Calculated properties

[DFT-LDA] SiBr4 (space group P2_1/c), at p = 1.5 GPa: calculated direct band gap = 3.905 eV
[HSE06@PBE] SrCa2F6 (space group P-3m1): calculated direct band gap = 9.473 eV
[PBE+D3(BJ)] Al4Se3S (space group P3m1), under uniaxial strain of +0.5% in the [11-20] direction: calculated direct band gap = 2.187 eV
[r²SCAN] Zn4MgO5 (space group C2/m), (001) in-plane biaxial strain of -1.5%: calculated direct band gap = 2.399 eV; vs expt.: Zn0.8Mg0.2O (alloy, Fm-3m): smallest direct gap = 4.73 eV (film, abstract says band gap)
[HSE06@PBE] Tl2S, sheet: calculated direct band gap = 2.114 eV
[HSE] HfZrSi2O8 (space group C222), on the lattice of HfZrTi2O8: calculated direct band gap = 5.213 eV
[GGA-PBEsol] K4CuAlF8 (space group C2/m), -3% biaxial strain in the (001) plane, other dimensions held: calculated direct band gap = 1.864 eV
[optB88-vdW] Al6P5As (space group Cm): calculated direct band gap = 1.966 eV
[HSE06@PBE] BaCl2 (space group Pnma), (001) in-plane biaxial strain of -3.6%: calculated direct band gap = 6.007 eV
[HSE06@PBE] PbB2GeO6 (space group R-3), +1.5% biaxial strain in the (0001) plane: calculated direct band gap = 5.570 eV
[PBE0@PBE] Pb2BaAs2O8 (space group P1): calculated direct band gap = 5.743 eV
[HSE06@PBE] h-BN (space group P6_3/mmc), (0001) in-plane biaxial strain of +2%: calculated direct band gap = 4.676 eV; vs expt.: BN (hexagonal (layered), P63/mmc): smallest direct gap = 6.42 eV (film, 300 K, photocurrent excitation spectroscopy)
[HSE06@PBE] Al4YBN6 (space group P3m1), at p = 6 GPa: calculated direct band gap = 3.992 eV
[r²SCAN] Cr2LiK3O8 (space group P-3m1): calculated direct band gap = 3.029 eV
[HSE06@PBE] HfSn3S8 (space group P2/m), +1% biaxial strain in the (001) plane: calculated direct band gap = 1.468 eV
[HSE06@PBE] Ga2AlP3 (space group I-4m2), (001) in-plane biaxial strain of +1%: calculated direct band gap = 2.341 eV